Simulation summary

We ran GGA-PBEsol on ZrHfCSe in R3m and found that its ρλ perpendicular to the c-axis is 66.69 10⁻¹⁶ Ω m², its ρλ product along [001] is 108.4 10⁻¹⁶ Ω m², its Voigt-Reuss-Hill Poisson ratio ν_VRH is 0.210, its longitudinal wave velocity of the polycrystalline aggregate is 5.915 km/s, its S-wave velocity of the polycrystalline material is 3.584 km/s and its Debye temperature from elastic wave velocities is 471.1 K.
We ran rigid-ion Morse (force field) on rutile GeO₂ in P4₂/mnm (under uniaxial strain of +1.6% in the [001] direction, other dimensions fixed) and found that its strain energy is 4.123 meV/atom and its tension-positive uniaxial stress is 8.621 GPa.
We ran r²SCAN on Tl₂YLaTeS₃ in Pm and found that its ΔH_f is -1.62 eV per atom.
We ran PET-OMat-S (machine-learned potential) on Al₂RhNi in R3m (lattice fixed to that of NiAgAl₂) and found that its minimum optical phonon frequency ω_min at the Γ point (imaginary modes negative) is 64.23 cm-1.
When ScLaS₂ in P4/mmm is calculated with r²SCAN-L, the electronic density of states near the Fermi level (within about 0.4 eV) is 0.684 states/eV per atom and the alloy formation enthalpy from the Fm-3m parent compounds ScS and LaS is 175.5 meV/atom.
When MgBaOS in P6₃mc is calculated with r²SCAN, the ρ is 3.853 g/cm³, the average nearest-neighbor distance is 2.218 Å, the cell length a is 4.121 Å, the unit-cell edge length c is 12.29 Å and the average first-shell bond length around the Mg site is 1.898 Å.
We ran HSE on CdHgSe₂ in Pmc2₁ and found that its theoretical minimum direct energy gap is 0.702 eV.
When Hf2ZnN in R-3m (+2.4% biaxial strain in the (0001) plane) is calculated with HSE, the theoretical VBM–CBM gap is 0.00 eV.
When BaSrBi2B2S8 in Cm is calculated with r²SCAN+D3(BJ), the ε_∞ (isotropic average) is 5.968 and the n_avg (long-wavelength limit, mean over directions) is 2.443.
We ran GGA-PBEsol on Ge₃SeTe₂ in P3m1 (ε_biax = +1.2% in the (0001) plane) and found that its V/N is 25.0 Å3/atom.
We ran r²SCAN+rVV10 on Ga₄NP₃ in Amm2 and found that its V/N is 17.7 Å3/atom.
We ran HSE on Ba2ZnCuP2 in P-6m2 and found that its magnetic moment per atom is 0.12 μ_B/atom.
We ran GGA-PBEsol on CaCu2Sn in P4/mmm and found that its ΔH_f is -0.07 eV per atom.
We ran HSE on GaTaTiC in P-3m1 (lattice fixed to that of HfTaGaC) (remark: without LO-TO splitting) and found that its top zone-centre optical mode is 644 cm-1.
We ran r²SCAN on Ta3Ni in P4/mmm (remark: doubtful) and found that its electronic density of states near the Fermi level (within about 0.2 eV) is 0.901 states/eV per atom and its mean Fermi velocity ⟨v_F⟩ is 2.995 10⁵ m/s.
When Ba4SiGe3O12 in P1 is calculated with GGA-PBEsol, the average bond length from Ge to its 4 closest atoms is 1.773 Å.
We ran SevenNet-0 (machine-learned potential) on SrZnCdF6 in P312 and found that its bulk elastic modulus is 65 GPa.
We ran HSE on Ti₂LaNaO₆ in R3 and found that its minimum optical phonon frequency ω_min at the Γ point (imaginary modes negative) is 38.75 cm-1.
We ran SevenNet-0 (machine-learned potential) on ScRbC₂O₆ in R-3 and found that its ΔH_f is -2.17 eV per atom.
We ran HSE on NbRuPd in P63/mmc and found that its minimum optical phonon frequency ω_min at the Γ point (imaginary modes negative) is 93.65 cm-1.
When AlScO₃ in R3c is calculated with GGA-PBEsol (remark: doubtful), the conduction-band effective mass is 2.67 mₑ.
When NiCoBaAs₂ in I-4m2 is calculated with HSE (remark: doubtful: it relaxed to a cell whose proportions differ from the given one's by over 8%), the electronic density of states near the Fermi level (within about 0.2 eV) is 0.405 states/eV per atom, the spin polarization near the Fermi level is 7.29 %, the Hill-averaged shear modulus G_H is 38.24 GPa, the modulus of elasticity (Hill average) is 94.88 GPa, the C11 is 138.6 GPa and the C12 is 8.15 GPa.
We ran PET-OMat-S (machine-learned potential) on cubic CeO₂ (ε_biax = -1.6% in the (001) plane) and found that its V/N is 13.3 Å3/atom. When unstrained CeO2 (Fm-3m) is measured, the volume is 13.18 Å³/atom (298 K, diffraction).
We ran TPSS on GaIn₄As₂P₃ in R3m (remark: doubtful: it includes the strain energy of another functional's geometry) and found that its ΔH_f is -0.20 eV per atom.